DFT results

| crystal | space group | case | experiment | theory | remark | calculated E_g (direct) [eV] |
|---|---|---|---|---|---|---|
| rutile-type ZrO2 | - | - | ZrO2 (monoclinic, P21/c): smallest direct gap 5.3 eV (electron energy loss spectroscopy) | GLLB-SC | - | 6.749 |
| LiCuH2 | I-42d, #122 | - | - | DFT-PBE | - | 2.568 |
| ordered Cd0.25Zn0.75S | P3m1, #156 | - | Cd0.25Zn0.75S (alloy, P63mc): band gap 3.2 eV (film, optical absorption) | PBE0@PBE | - | 3.180 |
| PbTiO4 | Cmmm, #65 | - | - | DFT (LDA) | - | 0.853 |
| ordered Mg0.5Zn0.5Te | R3m, #160 | - | - | HSE06@PBE | - | 2.195 |
| Tl2TaNbO6 | P4/mmm | +3% uniaxial strain along [110] | - | DFT (r2SCAN) | - | 0.216 |
| HgZn3S4 | Pm | +3% biaxial strain in the (010) plane, other dimensions held | - | DFT (r2SCAN) | - | 1.282 |
| cubic KCdF3 | Pm-3m, #221 | at 12 gigapascals | - | DFT (r2SCAN) | - | 6.648 |
| ordered Rb0.5Li0.5TaO3 | Amm2, #38 | - | - | WC | - | 2.819 |
| HfZrSnSe6 | P3m1 | - | - | revPBE | - | 0.965 |
| half-Heusler LiMgBi | - | - | band gap 0.4 eV (antifluorite type) | optB88-vdW | - | 0.509 |
| ordered LaCl1.5Br1.5 | Pm, #6 | - | - | GW (G0W0 from PBE) | doubtful | 7.768 |
| ordered Na0.5Li0.5TaO3 | R3, #146 | - | - | PBE0@PBE | - | 5.875 |
| ScB2N3 | C2/m | - | - | hybrid DFT (HSE06) | doubtful: the cells may differ in a second way, such as a distortion that only some of them made, so their differences needn't come from the stated change | 2.843 |
| PbF2 | Fm-3m, #225 | - | band gap 5.0 eV (CaF2 type, approximate) | HSE06@PBE | - | 5.884 |
| Cd2SSe | P-4m2 | +4.5% biaxial strain in the (001) plane | - | DFT-PBEsol | - | 0.491 |